Crystal; Space group; System; Method; Remark; Result; measured
Al2PAs; P-4m2; same cell size and shape as Ga2PAs; DFT-PBE; -; directional harmonic mean hole mass ⟨1/mh*⟩⁻¹ 0.278 m_e; -
K3Sb2Cl9; P321; under biaxial strain of +3% in the (0001) plane, other dimensions fixed; DFT-r2SCAN; -; "directional harmonic mean hole mass ⟨1/mh*⟩⁻¹ 0.798 m_e; strain energy 1.743 meV per atom; mean biaxial stress (tension positive) 0.448 GPa"; -
ZnSn3O4; P4mm; -; PBE+D3(BJ); doubtful; directional harmonic mean hole mass ⟨1/mh*⟩⁻¹ 0.960 m_e; -
ScInBi2O6; R3; -; DFT-PBE; -; directional harmonic mean hole mass ⟨1/mh*⟩⁻¹ 4.341 m_e; -
Y3Si6N11; P4bm; uniaxial [001] strain of +1%; mBJ; -; directional harmonic mean hole mass ⟨1/mh*⟩⁻¹ 1.701 m_e; -
ScInGa2O6; P3m1; (0001) in-plane biaxial strain of +1%; mBJ; doubtful; directional harmonic mean hole mass ⟨1/mh*⟩⁻¹ 2.132 m_e; -
LiAlSbNbO6; Pm; -; DFT-PBEsol; doubtful; directional harmonic mean hole mass ⟨1/mh*⟩⁻¹ 2.027 m_e; -
RbPbI2Br; P4/mmm; at 3 GPa; SCAN; -; directional harmonic mean hole mass ⟨1/mh*⟩⁻¹ 0.086 m_e; -
Zn5S3Se2; R3m; -; r2SCAN+D3(BJ)-ATM; -; directional harmonic mean hole mass ⟨1/mh*⟩⁻¹ 0.388 m_e; -
AlB3N4; Imm2; at a pressure of 4.5 GPa; GLLB-SC; doubtful; directional harmonic mean hole mass ⟨1/mh*⟩⁻¹ 1.231 m_e; -
Ga3AlP3As; Cm; -; PBE+D3; -; directional harmonic mean hole mass ⟨1/mh*⟩⁻¹ 0.209 m_e; -
Lu4Ti3O12; R-3; under biaxial strain of -3% in the (0001) plane, other dimensions fixed; DFT-PBEsol; doubtful; directional harmonic mean hole mass ⟨1/mh*⟩⁻¹ 1.655 m_e; -
double perovskite LiLa2RuO6; -; -; DFT-PBE; -; "directional harmonic mean hole mass ⟨1/mh*⟩⁻¹ 2.267 m_e; maximum local spin moment 1.482 Bohr magnetons"; ordered moment 2.2 μB (for Ru, give or take 0.2, by neutron diffraction)
In4Se3S; P3m1; -; PBE+rVV10L; -; directional harmonic mean hole mass ⟨1/mh*⟩⁻¹ 0.146 m_e; -
Ti5SiN8; I-4; +2% uniaxial strain along [100]; GLLB-SC; -; directional harmonic mean hole mass ⟨1/mh*⟩⁻¹ 1.488 m_e; -
YAlO3; R32; -; DFT (LDA); doubtful; directional harmonic mean hole mass ⟨1/mh*⟩⁻¹ 1.692 m_e; -